Calculations on B3 AlSb (at a pressure of 3 GPa) with DFT (r2SCAN) yield a volume of 28.0 Å³ per atom. Experiment gives AlSb (F-43m) at ambient pressure a volume of 28.86 Å³/atom (diffraction).
Calculations on AlGaO₃ in Cm with DFT (LDA) yield a volume of 9.8 Å³ per atom.
With DFT (LDA), we obtain for ZrSnS₄ in P2/m ([001] axis strained uniaxially by +2%) a volume of 21.4 Å³ per atom.
With PET-OMat-S (machine-learned potential), we obtain for TiCoSi in P-62m (-4.5% (0001) biaxial strain) a volume of 12.4 Å³ per atom.
With PET-OMat-S (machine-learned potential), we obtain for Cs2LiInCl6 in Fm-3m a volume of 28.9 Å³ per atom. Measurements on Cs2LiInCl6 (R-3m) find a volume of 28.02 Å³/atom (diffraction).
With DFT (PBEsol), we obtain for MgHgSeTe in R3m ([1-100] axis strained uniaxially by -1.5%) a volume of 30.3 Å³ per atom.
With DFT (LDA), we obtain for cubic inverse perovskite Ba₃NSb a volume of 31.5 Å³ per atom.
Calculations on Hg₄ZnSe₅ in R3m (+0.5% (0001) biaxial strain) with DFT (PBEsol) yield a volume of 27.8 Å³ per atom.